First-principles data

At the PET-MAD-S 1.6 (machine-learned potential) level, K2LiBi (space group Cmcm) shows a frequency of the lowest Γ-point optical mode (negative values denote imaginary frequencies) of 44.48 cm-1.
According to MACE-MPA-0 (machine-learned potential), FeSi-type PtAl has an average volume per atom of 14.7 Å3/atom.
According to r2SCAN meta-GGA, Pt6CuSb (space group No. 123) (P4/mmm ordered phase, 33% dissimilar pairs) has a theoretical band gap of 0.00 eV.
According to HSE06 hybrid DFT, Li7Cu (space group Cmmm) (remark: doubtful: it relaxed to a cell whose proportions differ from the given one's by over 8%) has a N(E) within ~0.2 eV of EF of 0.363 states/eV per atom.
At the LAK level, Ba2RuCdO6 (space group Fm-3m) shows a magnetization M of 0.20 μB per atom.
At the r2SCAN+D3(BJ) level, BiSeBr (space group No. 11) shows a theoretical minimum direct energy gap of 1.834 eV. When BiSeBr (Pnma) is measured, the smallest direct gap is 1.54 eV (film, room-temperature photoluminescence peak).
According to N12, Li4UO5 (space group No. 87) (under biaxial strain of +2.25% in the (001) plane) (remark: without LO-TO splitting) has a highest-frequency Γ mode without LO–TO splitting of 704 cm-1.
At the HSE06 hybrid DFT level, KLaTe4 (space group No. 125) shows a theoretical minimum direct energy gap of 1.657 eV.
At the HSE06 hybrid DFT level, KO (space group No. 64) (+1.5% axial strain in the [100] direction) shows an average electron effective mass of 1.11 m_0.
According to HSE06 hybrid DFT, Nb3TiC2Sn2 (space group No. 156) has a ΔHf of -0.63 eV/atom.
According to PET-MAD-S 1.6 (machine-learned potential), CsGeH (space group No. 11) has an average volume per atom of 28.1 Å3/atom.
According to DFT-LDA, NiAlCl6 (space group C2/m) (+1.5% biaxial strain in the (100) plane) has a magnetization M of 0.12 μB per atom.